r²SCAN run on Sc2Ba2O5 in P4/mmm, #123 finished: E_f = -3.4 eV per atom
HSE run on Bi2Ca2Sr2S in I4/mmm, #139, uniaxial strain ε = -1.5% along [001] (remark: without LO-TO splitting) finished: highest-frequency Γ mode without LO–TO splitting = 386 cm⁻¹
GGA-PBEsol run on Zn3AuPd2 in P4/mmm, #123, (001)-plane biaxial strain: +1% finished: cell volume per atom = 14 Å³ per atom
r²SCAN run on AlAsO4 in P3121, #152, (0001)-plane biaxial strain: +1.5% finished: cell volume per atom = 14 Å³ per atom; vs experiment: unstrained AlAsO4 (P3121): volume = 13.68 Å³/atom (diffraction)
mBEEF run on VPd2Cu in P4/mmm finished: cell volume per atom = 13 Å³ per atom
r2SCAN+rVV10 run on CdGe2Cl6 in C2/m finished: lowest optical-branch frequency at the BZ center (negative for an imaginary mode) = -70.58 cm⁻¹
HSE run on OsTi3 in Immm, #71 finished: cell volume per atom = 16 Å³ per atom
r²SCAN run on Zr2TaNbGe2 in Immm finished: lowest optical-branch frequency at the BZ center (negative for an imaginary mode) = 117.5 cm⁻¹
HSE run on Sc2O3 in C2/m, #12 finished: calculated energy gap = 5.5 eV; vs experiment: Sc2O3 (Ia-3): optical gap = 5.65 eV (polycrystal, Tauc analysis of the UV absorption edge)
r²SCAN run on GeS2 in I-42d, #122 finished: cell volume per atom = 24 Å³ per atom; vs experiment: volume = 22.88 Å³/atom (diffraction)
HSE12s run on MgNiO2 in P4/mmm finished: magnetic moment per atom = 0.5 μ_B/atom
r²SCAN run on Co2Cu5Ni in P2/m finished: electronic density of states near the Fermi level (within about 0.4 eV) = 0.570 states/eV per atom, spin polarization near the Fermi level = -33.90 %, Hill shear modulus = 69.74 GPa, aggregate Young's modulus Y (VRH) = 185.2 GPa, highest Γ-point phonon frequency of the simulation cell = 280.9 cm⁻¹, maximum spin magnetic moment on a single atom = 1.964 Bohr magnetons
GGA-PBEsol run on Ag2Cs4PAs in Amm2, #38 finished: B_0 = 19 GPa
WC run on Al2Ga2N3As in P3m1, #156, under 10 GPa finished: electronic density of states near the Fermi level (within about 0.2 eV) = 0.145 states/eV per atom
HSE run on GaRhBa in P4/nmm, #129 finished: cell volume per atom = 28 Å³ per atom
r²SCAN run on Cd2Hg2SSe2Te in C2 finished: mean nearest-neighbour (NN) distance of cadmium for a coordination number of 4 = 2.675 angstrom, mean nearest-neighbour (NN) distance of mercury for a coordination number of 4 = 2.695 angstrom